Simulation summary

According to rev-vdW-DF2, AgNCO [P21/m] (at 3 GPa) (remark: doubtful) has a directionally averaged hole effective mass (harmonic mean) of 1.194 m_0.

According to r2SCAN+rVV10, MoTaSe4 [C2/m] (on the lattice of ZrTaSe4) has an electronic density of states near the Fermi level (within about 0.2 eV) of 0.648 states/eV per atom.

According to MACE-MPA-0 (machine-learned potential), Mg2Pb2S3Se [Cmm2] has a V/N of 30.2 Å3/atom.

At the MACE-MPA-0 (machine-learned potential) level, tetragonal As4 Ga1 In5 P2 [P4mm, tetragonal] (pressurized to 3 GPa) shows a V/N of 21.2 Å3/atom.

According to MACE-MPA-0 (machine-learned potential), tetragonal Co1 La1 Pb1 [P4/nmm, tetragonal] has a compression modulus of 54 GPa.

At the r2SCAN level, Nb3Ru5Co4 [Pmmm] shows an elastic-constant Debye temperature TD of 496.7 K.

According to r2SCAN, tetragonal Cu1 O1 Y3 [P4/mbm, tetragonal] has an enthalpy of formation of -1.30 eV per atom.

At the r2SCAN level, trigonal In2 Se1 [P-3m1, trigonal] shows an electronic density of states near the Fermi level (within about 0.2 eV) of 0.290 states/eV per atom.

According to r2SCAN+rVV10, rhombohedral Mo1 Nb1 Te4 [R3m, rhombohedral] (pressurized to 1.5 GPa) has an electronic density of states near the Fermi level (within about 0.2 eV) of 0.474 states/eV per atom.

According to mBJ, AlBNP [C2/m] has a CBM effective mass of 0.65 m_0.

At the r2SCAN-L level, PtNb2Se6 [C2/m] (+1.6% biaxial strain in the (010) plane) shows a calculated energy gap of 0.00 eV.

Experimentally, Ca1 Ir1 O3 (Cmcm) has a volume of 11.30 Å³/atom (100 K, diffraction). According to mBEEF, hexagonal Ca1 Ir1 O3 [P6322, hexagonal] has a V/N of 13.8 Å3/atom.

At the HSE06 level, rhombohedral Cu1 Gd1 S1 Te1 [R-3m, rhombohedral] (+1% axial strain in the [0001] direction) shows a largest local magnetic moment (spin contribution) of 6.870 μ_B.

According to PBEsol, tetragonal Cu1 Mn2 Ni2 Pd1 [I4/mmm, tetragonal] (I4/mmm site ordering, fraction of unlike pairs = 56%) has an enthalpy of formation of 0.00 eV per atom.

At the HISS+SOC level, tetragonal Cd2 Pb3 S5 [I4/mmm, tetragonal] (biaxially strained by -0.75% in the (100) plane) shows a calculated direct band gap of 0.849 eV and a directionally averaged hole effective mass (harmonic mean) of 0.212 m_0.

According to HSE12s, tetragonal Au1 Ba4 Cu1 Sb2 [P4/mmm, tetragonal] has a calculated direct band gap of 0.907 eV and a directionally averaged hole effective mass (harmonic mean) of 0.152 m_0.